Simulation summary

r²SCAN gives HfTaNb$_2$O$_8$ in C2/m, monoclinic an enthalpy of formation of -3.04 eV per atom.
r2SCAN+rVV10 predicts that In$_2$B$_2$N$_3$As in P3m1, trigonal has a density of 4.911 g/cm3, an average nearest-neighbor distance of 1.927 Å, an a of 2.711 Å, a lattice parameter c of 19.56 Å and an average distance from the In site to its first coordination shell of 2.922 Å.
v2-sregTM gives BaLaTi$_2$O$_6$ in P4/mmm, tetragonal (at a pressure of 15 GPa) a N(E) within ~0.2 eV of E$_F$ of 0.248 states/eV per atom.
vdW-DF-cx gives HfRu$_3$N$_4$ in C2/m, monoclinic an enthalpy of formation of -0.37 eV per atom.
LDA+SOC predicts that CoPt$_3$ in Pm$\bar{3}$m, cubic (-0.5% axial strain in the [001] direction) has a N(E) within ~0.2 eV of E$_F$ of 1.414 states/eV per atom, a max. atomic spin moment m$_s$ of 1.722 Bohr magnetons and a largest magnitude of the atomic orbital moment μ$_L$ of 0.055 Bohr magnetons. In the lab, unstrained CoPt3 (Pm-3m) shows an ordered moment of 1.64 μB (for Co, polarized neutron diffraction).
PBEsol+SOC gives Fe$_3$Sn in P6$_3$/mmc, hexagonal (parallel (FM) spin order) a N(E) within ~0.2 eV of E$_F$ of 0.640 states/eV per atom, a max. atomic spin moment m$_s$ of 2.206 Bohr magnetons and a largest magnitude of the atomic orbital moment μ$_L$ of 0.059 Bohr magnetons. When Fe3Sn (D0_19, P63/mmc) is measured, the ordered moment is 2.27 μB (for Fe, 77 K).
rev-vdW-DF2 gives AgC2Se2O6F6 in P-1 a volume of 15.1 Å³ per atom.
HSE06+D3 gives fluorine in Cmce, orthorhombic (at a pressure of 8 GPa) an a of 4.493 Å, a unit-cell edge length b of 3.038 Å, a lattice parameter c of 6.213 Å, a density of 2.977 g/cm3, an average nearest-neighbor distance of 1.385 Å and a d$_{min}$(F–first shell) of 1.385 Å. When F2 (solid) at ambient pressure is measured, the density is 1.9 g/cm³.
HSE predicts that HfZr$_6$In in Cmmm, orthorhombic (ordered, space group P4/mmm) has a calculated band-gap energy of 0.00 eV.
MGGAC predicts that europium oxybromide in P4/nmm, tetragonal (+2.4% axial strain in the [001] direction) has a total magnetic moment per atom of 2.00 μB per atom.
MACE-MPA-0 (machine-learned potential) gives PbCuSbTe3 in P21/m an enthalpy of formation of -0.20 eV per atom.
r2SCAN+SOC gives ZrIrSi in P$\bar{6}$2m, hexagonal a N(E) within ~0.2 eV of E$_F$ of 0.362 states/eV per atom.